DFT results

r²SCAN gives AuCu4InSn2 (Pmm2) an avg. distance from In to its 6 NNs of 2.693 Å.
r²SCAN predicts that ordered Mg0.5Hg0.5Se0.25Te0.75 (P3m1, #156) has a mean atomic volume of 33 Å^3/atom.
r²SCAN+D3(BJ) predicts that BaBiAsO6 (P312) has a m_e* of 0.51 mₑ.
r²SCAN gives titanium vanadium silicide (TiVSi) (P4/nmm, #129) (+2% uniaxial deformation along [100]) a mean atomic volume of 14 Å^3/atom.
r²SCAN+SOC gives Cu4AlGaS6 (Cm) an electronic density of states near the Fermi level (within about 0.4 eV) of 0.514 states/eV per atom.
PBEsol gives Ti3In2Al (P4/mmm) an electron-phonon resistivity at 300 K of 24 μΩ-cm.
r²SCAN gives ZnKCsSiTe4 (I222, #23) a harmonic mean of the directional hole effective masses of 0.573 mₑ, a highest zone-center phonon frequency of the computed cell of 354.5 1/cm and a formation energy referenced to the I-42m phases of Cs2ZnSiTe4 and K2ZnSiTe4 of 9.919 meV per atom.
PBEsol predicts that scandium magnesium oxide (Sc3MgO) (Pm-3m, #221) (lattice fixed to that of Sc3ZnO) has an electronic density of states near the Fermi level (within about 0.2 eV) of 0.563 states/eV per atom, an unscreened plasma energy averaged over polarisation directions of 3.075 eV and a direction-averaged ρλ of 19.08 10⁻¹⁶ Ω m².
PET-OMAD-S (machine-learned potential) gives WGe5C6 (C222, #21) (at p = 12 GPa) a softest optical mode frequency at q = 0 (negative if unstable) of 132.6 1/cm.
PET-OMat-S (machine-learned potential) gives beta-MnNi (+3% uniaxial deformation along [001]) (remark: without LO-TO splitting) a highest optical phonon frequency at Γ of 245 1/cm.
BEEF-vdW gives TaFeNi2 intermetallic (I4/mmm, #139) a total magnetic moment per atom of 0.5 μB per atom.
LDA predicts that PdAu intermetallic (Pmma, #51) has a mean atomic volume of 16 Å^3/atom.
PET-OMAD-S+D3(BJ) (machine-learned potential) gives TiSiC2 (P63mc) a bulk elastic modulus of 187 GPa.
DD-RSH-CAM gives LuCuO2 (P63/mmc) (-1% biaxial strain in the (10-10) plane) a calculated minimum direct band gap of 5.206 eV.
r²SCAN+SOC predicts that HfTaW intermetallic (Imma, #74) has an electronic density of states near the Fermi level (within about 0.2 eV) of 1.141 states/eV per atom.
optPBE-vdW gives L10 FeNi (P4/mmm, #123) (-1.5% uniaxial deformation along [100]) a mean atomic volume of 11 Å^3/atom. Experimentally, unstrained FeNi (P4/mmm) has a volume of 11.49 Å³/atom (diffraction).
LDA gives ordered Sc0.8In0.2N (Immm, #71) a mean atomic volume of 11 Å^3/atom.
r²SCAN gives Ba2TlNbO6 (I4/m) a mean atomic volume of 15 Å^3/atom.
PET-OMat-S (machine-learned potential) gives Sr2Zn3NiSi4N2 (C222) a polycrystalline shear wave velocity of 2.916 km/s and an elastic-constant Debye temperature T_D of 379.4 K.
optB88-vdW gives HfCuIn intermetallic (P6_3mc, #186) a softest optical mode frequency at q = 0 (negative if unstable) of 95.76 1/cm.
r²SCAN gives HgNa2Br3Cl (Amm2, #38) a m_e* of 0.47 mₑ.
SevenNet-l3i5 (machine-learned potential) gives Ti4Cr intermetallic (I4/m, #87) an enthalpy of formation of 0.0 eV/atom.
PET-MAD-S 1.6 (machine-learned potential) predicts that MoRh2Al3 (P4/mmm) has an elastic stiffness c44 of 118.6 GPa and an isotropic Poisson ratio (VRH) of 0.307.
r²SCAN predicts that titanium vanadium silicide (TiVSi2) (P2/m, #10) has a mean atomic volume of 14 Å^3/atom.
r²SCAN predicts that Rh10SnPb intermetallic (C2/m, #12) (+1% uniaxial deformation along [100]) has a softest optical mode frequency at q = 0 (negative if unstable) of 75.58 1/cm.
PET-OMat-S (machine-learned potential) predicts that Ta4SiCN2 (Pmm2, #25) has an enthalpy of formation of -0.4 eV/atom.
PBEsol gives Nb2GaC MAX phase (P63/mmc) (+2.4% biaxial strain in the (10-10) plane) an electronic density of states near the Fermi level (within about 0.2 eV) of 0.453 states/eV per atom, a strain-induced change in total energy of 17.83 meV per atom and an average in-plane stress (σ_xx + σ_yy)/2 (tensile > 0) of 8.074 GPa.
PBEsol gives Y2O3 (P63/mmc) (remark: without LO-TO splitting) a highest optical phonon frequency at Γ of 592 1/cm. Experimentally, Y2O3 (Ia-3) has a highest zone-centre phonon of 592 cm⁻¹ (powder, Raman).
PBEsol predicts that MgLu2Ag intermetallic (Fm-3m, #225) has an elastic-constant Debye temperature T_D of 200.7 K.
LDA gives boron nitride (BN) (Fmm2, #42) (under +2.25% shear between [001] and [100]) (remark: without LO-TO splitting) a highest optical phonon frequency at Γ of 1392 1/cm. In the lab, unstrained BN (hexagonal, P63/mmc) shows a highest zone-centre phonon of 1370 cm⁻¹ (Lorentz oscillator parameters from literature infrared data).
r²SCAN+SOC predicts that In2Zn4YLaMg2 (C222, #21) has an enthalpy of formation of -0.4 eV/atom.
PBEsol predicts that Ti2Bi (I4/mmm) (+3% biaxial strain in the (100) plane) has a mean atomic volume of 20 Å^3/atom.